scheelite-type LuVO4 (I41/a), Se substituting for O, 3.12% Se
functional: HSE06
computed widest gap near the Fermi level: 2.594 eV
computed gap between filled and empty levels: 2.594 eV
experimental value: undoped LuVO4 (I41/amd): band gap 3.79 eV (normal-incidence reflectance maximum)

YCo₂BGe(100) surface (I4mm), d_slab = 3.7 Å
functional: HSE06
work function: 3.9 eV

HgTl₄S₂(100) surface (P-1), d_slab = 7.8 Å
functional: r²SCAN
ionization potential: 4.6 eV

SnZnSSe (P3m1), ultrathin sheet, 1L
functional: r2SCAN+rVV10
hole mass (harmonic mean over directions): 2.000 m_e

Co3PtAl4 (P4/mmm)
functional: HISS
density of states within about 0.4 eV of the Fermi level: 0.220 states/eV per atom

Au₂In₃(0001) surface (P6₃/mmc), d_slab = 19.9 Å
functional: r²SCAN
remark: doubtful
density of states within about 0.2 eV of the Fermi level: 0.415 states/eV per atom

spinel Mg₂VO₄, substitutional palladium impurity at the vanadium site, 1 in every 4 substituted
functional: GGA-PBEsol
remark: doubtful
density of states within about 0.4 eV of the Fermi level: 0.358 states/eV per atom
net spin moment of the cell: 3.205 μB
largest spin moment on one atom: 1.126 μB

ZrTaC (C2/m), (110) surface, 9.1 Å film
functional: AM05
density of states within about 0.2 eV of the Fermi level: 0.741 states/eV per atom

Rh2CuSi (P4/mmm), neutral He interstitial, 32-atom cell, from the pure elements
functional: r²SCAN
formation energy: 4.1 eV

Sr₂CdO₃(010) surface (Immm), d_slab = 10.1 Å
functional: HSE06
computed smallest direct gap: 3.259 eV

Cr₂Pd₂C, (10-11) slab, film thickness ~7 Å, plane indexed on the ordered lattice, Mn replacing the outermost Cr atoms
functional: r²SCAN
density of states within about 0.2 eV of the Fermi level: 0.626 states/eV per atom
spin polarisation near the Fermi level: 30.52 %
largest spin moment on one atom: 3.509 μB

ZrTiSe₃Te (Pm), substitutional arsenic impurity at the tellurium site (next to 2 Ti and 1 Zr), 1 in every 4 substituted
functional: rVV10
substitution energy: 0.8 eV

CuAs₂Se (P3m1), ultrathin sheet, 2 monolayers
functional: r2SCAN+D3(BJ)
remark: doubtful
work function: 4.3 eV

ordered Si₀.₅Ge₀.₅S₂ (P2₁)
functional: r2SCAN+D3(BJ)
mean electron effective mass: 0.97 electron masses

Mg₂HgZnS₄(11-20) surface (P3m1), d_slab = 8.0 Å
functional: HSEsol
ionization potential: 6.7 eV

Mg₂CdZn₂S₅(100) surface (I-4m2), d_slab = 5.9 Å
functional: r²SCAN
electron affinity: 3.4 eV

TaPt (Pmma)
functional: PET-OMat-S (machine-learned potential)
formation energy: -0.7 eV per atom

ZrTi6Ge4 (R-3m), (0001) surface, 7.0 Å film
functional: HSE12s
remark: doubtful: it includes the strain energy of another functional's geometry
surface energy: 2.0 J/m²

Ba₂Mg₂Ga (C2/c), neutral interstitial gallium, relative to the pure elements, supercell of 40 atoms
functional: SevenNet-l3i5 (machine-learned potential)
remark: doubtful: it relaxed to a cell whose proportions differ from the given one's by over 8%
formation energy: 0.0 eV

MnNiF₆ (R-3), neutral antisite manganese on the nickel sublattice, 32-atom supercell
functional: GGA-PBEsol
net spin moment of the cell: 23 μB
largest spin moment on one atom: 3.606 μB

CaMgAgInSe₄ (I-4)
functional: N12
longitudinal speed of sound in a polycrystal: 3.599 km/s
transverse speed of sound in a polycrystal: 1.552 km/s
elastic Debye temperature: 170.6 K

orthorhombic tungsten diphosphide(100) surface, d_slab = 9.5 Å
functional: GAM
work function: 4.7 eV

CaAu2Si2 (I4/mmm), (100) surface, 12.9 Å film
functional: r2SCAN+SOC
remark: doubtful: it includes the strain energy of another functional's geometry
surface energy: 1.0 J/m²

HfPt₆Cu (P4/mmm), neutral hydrogen interstitial, 32-atom supercell
functional: r²SCAN
largest shift of a host atom: 0.083 Å